First-principles data

r2SCAN+rVV10 predicts that the (210) surface plane of Ca3OSb [#221] has a workfunction of 3.05 eV.
r2SCAN gives rhombohedral tricalcium silicate [#160] a cell volume per atom of 13.6 Å^3/atom. When it is measured, the volume is 13.10 Å³/atom (diffraction).
r2SCAN gives monoclinic nickel tungstate a ΔHf of -1.99 eV/atom. In experiments on it, the formation enthalpy is -1128.8 kJ/mol (monoclinic, 298 K).
r2SCAN predicts that the (107) surface of Zr6Pd2Hg [I4/mmm] has an E_surf of 1.68 J/m^2.
BEEF-vdW, on RPBE's structures predicts that the (0001) surface of YAu3Zn2 [P-3m1] has an E_ads(H) from BEEF-vdW of 0.37 eV, a ΔE_CO* (BEEF-vdW) of -0.27 eV and a ΔE_H* − ΔE_CO* (BEEF-vdW) of 0.65 eV.
r2SCAN predicts that AgBeCuGeS4 [#82] has a calculated density of 4.29 g/cm3, an energy relative to the most stable decomposition products of 17 meV per atom and an E_coh per atom of 3.84 eV/atom.
r2SCAN predicts that the (331) surface plane of HfNi4Zn [#216] (no spin) has an E_surf of 2.37 J/m^2.
HSE06 predicts that BaClO3ScSr [#113] has a computed energy band gap of 5.26 eV.